DFT results

We ran r2SCAN+D3(BJ) on CSe₂ (carbon diselenide) (space group No. 136) (remark: doubtful) and found that its electron effective mass m* is 1.13 m_0.
When CoPd₂ (space group No. 12) (spin-polarized, FM) is calculated with DFT-HSE06, the DOS within ~0.2 eV of EF is 0.305 states/eV per atom, the spin polarisation in the vicinity of the Fermi level is -31.98 % and the maximum spin magnetic moment on a single atom is 2.482 Bohr magnetons.
When C4Br6 (space group C2/m) is calculated with DFT (LDA) (remark: without LO-TO splitting), the maximum zone-center phonon frequency (no LO-TO splitting) is 2258 cm^-1.
We ran N12 on Ni₂PtTi (space group No. 123) ((001) plane strained biaxially by +3%, remaining dimensions unchanged) and found that its average vF is 1.569 10⁵ m/s, its total energy per atom referenced to zero strain is 29.91 meV/atom and its average in-plane normal stress (+ tensile, − compressive) is 12.48 GPa.
When BiCa₂Cu₂Sb (space group No. 115) is calculated with SevenNet-0 (machine-learned potential), the heat of formation is -0.55 eV/atom.
When Cu₂GeHgSeTe₃ (space group No. 8) ((001) plane strained biaxially by -1.2%) is calculated with DFT-HSE06 (remark: doubtful), the computed band gap is 0.31 eV.
When O₆Ru₂V (space group No. 136) is calculated with DFT-r2SCAN, the a is 4.595 Å, the unit cell dimension c is 8.644 Å, the volumetric mass density is 6.352 g/cm³ and the average nearest-neighbor distance is 1.903 Å.
We ran DFT-PBEsol on ordered Cs₂Sr₀.₅Ca₀.₅MgBi₂ (space group No. 1) and found that its electron effective mass m* is 0.12 m_0.
We ran PBEsol+DMFT on Ba₂CuO₃ (space group No. 71) and found that its maximum long-time d-shell magnetic moment in the paramagnetic phase is 0.041 Bohr magnetons, its largest instantaneous d-shell magnetic moment is 0.683 Bohr magnetons and its mass enhancement m*/m is 1.181.
When W3N (space group P6322) (at 3 GPa) is calculated with PET-MAD-S 1.6 (machine-learned potential), the atomic volume is 13.0 Å³/atom.
When UBC (uranium borocarbide) (space group No. 63) ((001) plane strained biaxially by +0.8%) is calculated with DFT-r2SCAN, the a is 3.648 Å, the b lattice parameter is 12.01 Å, the unit cell dimension c is 3.269 Å, the volumetric mass density is 12.10 g/cm³, the average nearest-neighbor distance is 1.839 Å and the minimum first-shell coordination distance d_min of B is 1.581 Å. In experiments on UBC (Cmcm), a = 3.59, b = 11.978, c = 3.347 Å (X-ray diffraction, on the paper's own axes).
We ran DFT-HSE06 on LiSe (space group No. 194) and found that its computed minimum direct band gap is 1.185 eV.
We ran DFT-r2SCAN on Ge₆HfNi₆ (space group No. 191) ((0001) plane strained biaxially by +1.5%) and found that its ε⊥ (normal to the (0001) plane) is -0.761 %.
We ran r2SCAN+rVV10 on ordered SnS₀.₅Te₀.₅ (space group No. 166) and found that its atomic volume is 27.7 Å³/atom.
We ran DFT-PBEsol on ordered Mg₀.₅Cd₀.₅InCl₃ (space group No. 146) and found that its harmonic mean of the directional hole effective masses is 1.541 m_0, its Voigt–Reuss–Hill shear modulus is 5.31 GPa, its polycrystalline Young's modulus (Hill) is 15.05 GPa, its second-order elastic constant C11 is 49.73 GPa and its second-order elastic constant C12 is 38.54 GPa.
When AgAlMgSe₃ (space group No. 8) (uniaxial strain ∥ [010]: -3%) is calculated with GW (G0W0 from HSE06), the computed minimum direct band gap is 2.462 eV.
When CrHfN₆Zr₄ (space group No. 12) is calculated with vdW-DF-C09, the DOS within ~0.4 eV of EF is 0.332 states/eV per atom, the spin polarisation in the vicinity of the Fermi level is -11.48 % and the maximum spin magnetic moment on a single atom is 1.337 Bohr magnetons.
We ran r2SCAN+rVV10 on Au₂BiCs₄P (space group No. 38) and found that its atomic volume is 38.5 Å³/atom.
We ran DFT-PBEsol on Hf₂InMn (space group No. 123) (remark: without LO-TO splitting) and found that its maximum zone-center phonon frequency (no LO-TO splitting) is 196 cm^-1.
When ordered Si₀.₅Ge₀.₃Sn₀.₂ (space group No. 8) (uniaxial strain ∥ [001]: +1.5%) is calculated with DFT-PBEsol (remark: doubtful: the gap is so narrow that the bands may be crossed or inverted), the computed minimum direct band gap is 0.348 eV.
We ran DFT-r2SCAN on Ca₂IrNi₃P₄ (space group No. 115) and found that its a is 3.968 Å, its unit cell dimension c is 9.335 Å, its volumetric mass density is 6.465 g/cm³, its average nearest-neighbor distance is 2.433 Å, its minimum first-shell coordination distance d_min of P is 2.265 Å and its maximum first-shell bond length around phosphorus is 2.374 Å.
We ran BEEF-vdW on AgRh₅ (space group No. 65) and found that its atomic volume is 14.9 Å³/atom.
We ran DFT-r2SCAN on ordered Hf₀.₂₅Ti₀.₇₅O₂ (space group No. 8) ((100) plane strained biaxially by +2%) and found that its computed band gap is 2.60 eV.
When Ga4As3Sb (space group P-43m) is calculated with DFT (LDA), the atomic volume is 23.6 Å³/atom.